{"compound": "CoSrO2Br", "space_group": "No. 63", "method": "r2SCAN+U", "maximum spin moment within an atomic sphere [μ_B]": 1.74}
{"compound": "olivine FePO4", "space_group": "Pnma", "method": "r2SCAN+U", "maximum spin moment within an atomic sphere [μ_B]": 3.97, "min E(other magnetic orders) − min E(altermagnetic orders) [meV per magnetic atom]": -2.6, "lab value": "ordered moment 4.15 μB (for Fe, at 2 K, by neutron diffraction, on a powder)"}
{"compound": "TiTlRb2I6", "space_group": "No. 2", "method": "r2SCAN+U+rVV10", "maximum spin moment within an atomic sphere [μ_B]": 0.96}
{"compound": "Ni2Y", "space_group": "No. 191", "method": "DFT-r2SCAN", "maximum spin moment within an atomic sphere [μ_B]": 0.40}
{"compound": "Bi3O10As2", "space_group": "No. 2", "method": "DFT-r2SCAN", "maximum spin moment within an atomic sphere [μ_B]": 0.27}
{"compound": "Ga3CuTi5", "space_group": "No. 193", "method": "DFT-r2SCAN", "maximum spin moment within an atomic sphere [μ_B]": 0.52}
{"compound": "RhCr2N", "space_group": "No. 187", "method": "DFT-r2SCAN", "maximum spin moment within an atomic sphere [μ_B]": 2.12, "min E(other magnetic orders) − min E(altermagnetic orders) [meV per magnetic atom]": -264}
{"compound": "CdFeS2O8", "space_group": "No. 12", "method": "r2SCAN+U", "maximum spin moment within an atomic sphere [μ_B]": 3.46}
{"compound": "NpAuCl6", "space_group": "No. 2", "method": "r2SCAN+rVV10", "maximum spin moment within an atomic sphere [μ_B]": 2.15}
{"compound": "NpNiBa2S5", "space_group": "No. 36", "method": "r2SCAN+rVV10", "maximum spin moment within an atomic sphere [μ_B]": 2.91, "min E(other magnetic orders) − min E(altermagnetic orders) [meV per magnetic atom]": -16}
{"compound": "Ba2FeMoO6 (barium ferromolybdate)", "space_group": "No. 71", "method": "r2SCAN+U", "maximum spin moment within an atomic sphere [μ_B]": 3.52, "lab value": "Ba2FeMoO6 (Fm-3m): ordered moment 4.1 μB (for Fe, 10 K, neutron powder diffraction)"}
{"compound": "Mn2La2Si2C", "space_group": "No. 12", "method": "DFT-r2SCAN", "maximum spin moment within an atomic sphere [μ_B]": 2.44}